* HgCdRbCsSb2 (P3m1, no. 156), neutral V_Rb center, 24-atom cell, from the pure elements: vdW-DF-cx (remark: doubtful: it includes the strain energy of another functional's geometry) defect formation energy 2.79 eV
* YRh5SnP2 (P4/mmm), neutral P vacancy, 36-atom cell, from the pure elements: DFT (PBEsol) defect formation energy 3.86 eV
* (1 0 0)-oriented Co3W surface (I4/mmm, no. 139), 7.1 Å film: r2SCAN meta-GGA (remark: doubtful) work function 4.50 eV
* PtSc6Te2 (P-62m, no. 189): HSE12 DOS near EF (about ±0.2 eV) 0.706 states/eV per atom
* InGeTe (R-3m, no. 166), Sn_In center, 1 in 8: r²SCAN+rVV10 substitutional energy 1.04 eV
* Al6NAsSb4 (C2, no. 5): DFT-LDA Hill shear modulus 35.25 GPa, VRH-averaged elastic modulus E 90.60 GPa, Hill-averaged Poisson ratio 0.285
* Ta4LaO12 (Im-3m, no. 229): vdW-DF-C09 DOS near EF (about ±0.4 eV) 0.365 states/eV per atom
* (11-20)-oriented Ni2Co3Ir surface (P3m1, no. 156), 6.4 Å film: HSE06 hybrid DFT DOS near EF (about ±0.2 eV) 0.229 states/eV per atom, spin polarization near EF 20.80 %
* Hf2ZrFe9 (R-3m), neutral Hf vacancy, 36-atom cell, from the pure elements: SevenNet-0 (machine-learned potential) defect formation energy 3.23 eV
* FeB-type MnB (Pnma, no. 62): r2SCAN meta-GGA DOS near EF (about ±0.4 eV) 0.283 states/eV per atom, spin polarization near EF 4.48 %, highest spin moment of any atom 2.209 μ_B
* Ba6RuOsN6O (R3): r2SCAN meta-GGA mass density 6.199 g cm⁻³, avg. NN distance rNN 2.232 Å, lattice parameter along the a axis 8.084 Å, lattice parameter c 17.26 Å, mean bond length at the Os site for 3-fold coordination 1.806 Å, mean bond length at the Ru site for 3-fold coordination 1.826 Å
* Nb2Cu3O8 (P-1, no. 2), Ru_Cu center (site 1 of 2), 1 in 6: HISS (remark: not the ground state; doubtful: the cell isn't fully relaxed) calculated widest band gap in the vicinity of the Fermi level 1.715 eV, calculated energy gap between occupied and unoccupied states 1.715 eV, total spin magnetic moment of the cell 5 μ_B, highest spin moment of any atom 1.358 μ_B [measured: Nb2Cu3O8 (P-1): band gap = 2.5 eV (film, 145 nm, 295 K, UV-vis absorption edge)]
* Cu2Sb2S5 (C2/m, no. 12), 2D slab, 2 layers: r²SCAN+D3(BJ) avg. NN distance rNN 2.293 Å, vertical distance between the top and bottom atoms 14.02 Å, average layer spacing d_avg 8.365 Å
* Zn2Cd3S2Se3 (Cm, no. 8): r2SCAN meta-GGA calculated widest band gap in the vicinity of the Fermi level 1.106 eV, calculated energy gap between occupied and unoccupied states 1.106 eV
* Co7Ga3 (C2/m), (010) surface, 4.0 Å film: DFT (PBEsol) total magnetic moment per atom 0.94 μ_B/atom
* Pt4S4SeTe3 (Cm, no. 8), Br_S center (site 1 of 3), 1 in 12: optB88-vdW (remark: doubtful: it includes the strain energy of another functional's geometry) substitutional energy 0.53 eV
* Cd4ZnS4Se (R3m), (11-20) surface, 4.1 Å film: HSE06 hybrid DFT calculated E_gap 3.10 eV
* zircon-type VScO4 (I41/amd, no. 141), Pt_Sc center, 1 in 6: optPBE-vdW total spin magnetic moment of the cell 1.002 μ_B, highest spin moment of any atom 0.586 μ_B
* CsCl-type InRh (Pm-3m, no. 221), Sn_In center, 1 in 16: MS-PBEl DOS near EF (about ±0.4 eV) 0.537 states/eV per atom
* LaRhNiGa2 (P4/nmm), (100) surface, 8.5 Å film: HISS work function 3.83 eV
* ScInGaN3 (Cm), neutral Sc-on-Ga antisite (site 1 of 2), 36-atom cell: B1WC calculated widest band gap in the vicinity of the Fermi level 2.547 eV, calculated energy gap between occupied and unoccupied states 2.547 eV
* Al2O3 (Pbcn), Mo substituting for Al, 6.25% Mo: TM (remark: doubtful: differences from other cells or methods may come from unequal k-meshes, smearings or other settings) highest spin moment of any atom 0.829 μ_B
* In3Ga3Al2N8 (C222), B substituting for Al, 25% B: HSE06 hybrid DFT lattice parameter along the a axis 9.142 Å, length of lattice vector b 9.265 Å, lattice parameter c 4.585 Å, average distance from the dopant site to its 4 nearest neighbors 1.661 Å, lattice volume change on a per-atom basis -3.053 %
* La2AsBi (R-3m, no. 166): mBEEF (remark: doubtful: the average over energy may be far from the value at the Fermi level itself, and can even change the other way) DOS near EF (about ±0.4 eV) 0.146 states/eV per atom